Simulation summary

| formula | space group | system | method | remark | average volume per atom [Å³/atom] | experiment |
|---|---|---|---|---|---|---|
| zinc-blende CdO | - | - | optB88-vdW | - | 17 | CdO (Fm-3m): volume = 12.95 Å³/atom (diffraction) |
| Ni<sub>3</sub>Au | Imm2 | +1% biaxial strain in the (010) plane | EAM (force field) | - | 13 | - |
| LuGa<sub>3</sub> | Pm-3m | +1.5% uniaxial strain along [111] | PET-OMat-S (machine-learned potential) | - | 19 | unstrained LuGa3 (Pm-3m): volume = 18.11 Å³/atom (diffraction) |
| cubic K<sub>2</sub>OsBr<sub>6</sub> | - | +2% uniaxial strain along [001] | DFT-PBEsol | - | 30 | unstrained K2OsBr6 (Fm-3m): volume = 30.35 Å³/atom (diffraction) |
| InGaAlSb<sub>3</sub> | P3m1 | +1.5% biaxial strain in the (0001) plane | AM05 | - | 32 | - |
| cinnabar (HgS) | P3<sub>2</sub>21 | - | DFT (LDA) | - | 22 | volume = 23.55 Å³/atom (diffraction) |
| Mo<sub>2</sub>S<sub>3</sub>Se | Pmn2<sub>1</sub> | -3% biaxial strain in the (010) plane | PBE+D3(BJ) | - | 17 | - |
| willemite-II Si<sub>3</sub>N<sub>4</sub> | - | - | TPSS | - | 10 | Si3N4 (P63/m): volume = 10.39 Å³/atom (150 K, diffraction) |
| InAl3N4 | Cm | +1% uniaxial strain along [001] | PET-OMAD-S (machine-learned potential) | - | 12 | - |
| Zr<sub>4</sub>Si<sub>3</sub>Ge | P2/m | - | DFT-PBEsol | - | 18 | - |
| Nb2Co3Ag | R-3m | - | DFT-PBE | - | 14 | - |
| SrCoOS | Pmmm | at 4 GPa | PET-OMat-S (machine-learned potential) | doubtful: it relaxed to a cell whose proportions differ from the given one's by over 8% | 18 | - |
| fluorite-type AuGa<sub>2</sub> | - | - | PW91+SOC | - | 20 | volume = 18.57 Å³/atom (diffraction) |
| Hf2ZrTiN4 | C2/m | - | DFT-PBEsol | - | 11 | - |
| Li<sub>4</sub>MoFe<sub>3</sub>P<sub>4</sub> | Amm2 | -1% biaxial strain in the (100) plane | DFT-PBE | - | 14 | - |
| BaSrTi2O6 | P4/mmm | +3% biaxial strain in the (001) plane | CHGNet 0.3.0+D3(BJ) (machine-learned potential) | - | 13 | - |
| Zr<sub>4</sub>CN<sub>3</sub> | Pm-3m | at 7.5 GPa | PET-OMat-S (machine-learned potential) | - | 12 | - |
| SrPbTi<sub>2</sub>O<sub>6</sub> | I-42m | - | SevenNet-0 (machine-learned potential) | - | 12 | - |
| SnC | P3m1 | at 4.5 GPa | DFT-PBE | - | 16 | - |
| Ti3Al5 | Pmmm | - | DFT-PBEsol | - | 16 | - |
| SiGe<sub>3</sub>O<sub>8</sub> | Immm | - | DFT (LDA) | - | 9 | - |
| Cu<sub>2</sub>AuSn | F-43m | - | SCAN | - | 16 | - |
| Hf<sub>4</sub>Nb | P-3m1 | - | DFT (LDA) | - | 20 | - |
| ScBiAl<sub>2</sub>O<sub>6</sub> | P4/mmm | - | DFT-PBEsol | - | 10 | - |